DFT results

Li2HgGeS2Te2 [Fmm2]; MACE-MPA-0 (machine-learned potential); volume per atom: 27.3 Å^3/atom
IrMoTa2 [No. 123]; r2SCAN+rVV10; volume per atom: 16.2 Å^3/atom
Sn2CGe [P63mc], -3.6% biaxial strain in the (10-10) plane; HSE06; volume per atom: 20.9 Å^3/atom
Cd4SnSe5 [Imm2]; r2SCAN+D3(BJ); volume per atom: 30.0 Å^3/atom
AsGe2Ti3Zr3 [No. 189]; r2SCAN+D3(BJ); volume per atom: 17.6 Å^3/atom
Pt3Se4Te2 [P3m1], at 1 GPa; LDA; volume per atom: 20.2 Å^3/atom
OZn [No. 160]; PET-OMat-S+D3(BJ) (machine-learned potential); volume per atom: 12.1 Å^3/atom; vs measured: OZn (P63mc): volume = 11.80 Å³/atom (diffraction)
O12Sc6W [No. 148]; r2SCAN+rVV10; volume per atom: 11.2 Å^3/atom; vs measured: volume = 11.66 Å³/atom (diffraction)